Computed values

Q: What does DFT (r2SCAN) give for orthorhombic BaB$_3$N$_4$H (Pnma)?
A: The V/N is 13.1 Å^3/atom.

Q: What does DFT (r2SCAN) give for triclinic Hf$_{15}$Ca$_{16}$TeO$_{48}$ (P1)?
A: The V/N is 12.8 Å^3/atom.

Task: estimate the DFT (r2SCAN) result for Ta5Ge4 (I4/m).
Answer: V/N 18.7 Å^3/atom

Task: estimate the DFT (r2SCAN) result for rhombohedral silver indium oxide (R$\bar{3}$m) (treated as non-magnetic).
Answer: V/N 13.3 Å^3/atom
Experimentally, AgInO2 (R-3m) has a volume of 14.63 Å³/atom (diffraction).

Q: What does DFT (r2SCAN) give for hexagonal Ti$_3$Si$_2$ (P6$_3$22)?
A: The V/N is 15.2 Å^3/atom.

Q: What does r2SCANh give for rhombohedral silver tantalate (R$\bar{3}$c)?
A: The V/N is 12.1 Å^3/atom.
Experimentally, AgTaO3 (R3c) has a volume of 12.10 Å³/atom (diffraction).

Task: estimate the r2SCAN+rVV10 result for tetragonal SnPbK4Ge2 (I-4, #82).
Answer: V/N 34.1 Å^3/atom

Q: What does r2SCAN+rVV10 give for rhombohedral W$_2$Nb$_5$Pd$_2$N$_6$ (R3m)?
A: The V/N is 11.6 Å^3/atom.

Task: estimate the DFT (r2SCAN) result for orthorhombic Pt$_2$Ni (Pnma).
Answer: V/N 14.0 Å^3/atom

Q: What does DFT (r2SCAN) give for tetragonal Re$_3$MoCu$_5$Te$_{16}$ (P$\bar{4}$2m)?
A: The V/N is 31.2 Å^3/atom.

Q: What does r2SCAN+rVV10 give for spinel tritin tetranitride (Fd$\bar{3}$m)?
A: The V/N is 13.1 Å^3/atom.

Task: estimate the r2SCAN+rVV10 result for KBa7Bi2SbTe3 (P1).
Answer: V/N 41.1 Å^3/atom